First-principles data

Fe2Hf3Si4 (iron hafnium silicide) (C2/m); r2SCAN; electronic DOS in a window of about ±0.2 eV centered on the Fermi energy: 0.430 states/eV per atom
intermetallic Ta2Mo13 (P-1), neutral Ta_Mo (site 1 of 7), supercell of 30 atoms; r2SCAN; mean outward NN displacement Δr around the defect: 0.022 Å; maximum host-atom displacement: 0.024 Å
(11-20)-oriented In3Al2N4As surface (R3m), 7.0 Å thin film; r2SCAN; conduction band minimum below the vacuum level: 4.51 eV
La2Cu2GeSn (P-6m2), As_Ge, substituted fraction x = 1/4; vdW-DF-cx; electronic DOS in a window of about ±0.4 eV centered on the Fermi energy: 0.611 states/eV per atom
PtPdNi2Si2 (platinum palladium nickel silicide) (P4mm), Al_Ni, substituted fraction x = 1/8; HSE06; electronic DOS in a window of about ±0.4 eV centered on the Fermi energy: 0.260 states/eV per atom
Hf2PdNi3Al2 (P3m1), (11-20) surface, 10.2 Å film; PBEsol; computed E_gap: 0.00 eV
Ir2Rh, (001) film, about 11 Å thick, with Ag for the outermost Rh; v2-sregTM; computed E_gap: 0.00 eV
SnSi5C6 (P-4m2), neutral V_Sn, supercell of 48 atoms; LDA (remark: doubtful: the moment doesn't fit the electron count, so bands are partly filled on this k-mesh); net spin magnetisation per cell: 0.998 Bohr magnetons; largest single-site spin moment (m_max): 0.091 Bohr magnetons
TaVO5 (tantalum vanadium oxide) (Pnma); GW (G0W0 from r2SCAN); computed widest band gap in the vicinity of the Fermi level: 3.922 eV; computed energy of the lowest unoccupied state relative to the highest occupied state: 3.922 eV
intermetallic MgZnGa (P-6m2); PBEsol; c13: 42.07 GPa; c33: 67.38 GPa; c44: 15.56 GPa; νH: 0.349; longitudinal sound velocity vl (polycrystalline): 4.135 km/s; polycrystalline transverse sound velocity: 1.990 km/s
Ca2FeIrO6 (calcium iron iridium oxide) (C2/m), neutral V_Fe, supercell of 40 atoms; r2SCAN (remark: not the ground state; doubtful); electronic DOS in a window of about ±0.4 eV centered on the Fermi energy: 0.222 states/eV per atom; spin polarization P close to the Fermi level: 8.41 %; net spin magnetisation per cell: 25.89 Bohr magnetons
CaCu2Sb2O4Se2 (C2/m), Bi_Sb, substituted fraction x = 1/8; r2SCAN (remark: doubtful: it includes the strain energy of another functional's geometry); substitution energy E_sub: 0.25 eV
KCuTe (P63/mmc), (11-20) surface, 11.0 Å film; HSE12s; computed minimum vertical band gap: 2.276 eV
AgCuS (Cmcm); optB86b-vdW; computed widest band gap in the vicinity of the Fermi level: 0.248 eV; computed energy of the lowest unoccupied state relative to the highest occupied state: 0.248 eV; vs experiment: AgCuS (room-temperature orthorhombic (beta), Cmc21): band gap 0.9 eV (optical diffuse reflectance)
BaCuGe3 (I4mm), (100) surface, 4.5 Å film; r2SCAN; workfunction: 3.63 eV
(010)-oriented In4PAs3 surface (Pmn2_1), 17.1 Å thin film; r2SCAN; E_vac − E_VBM: 5.12 eV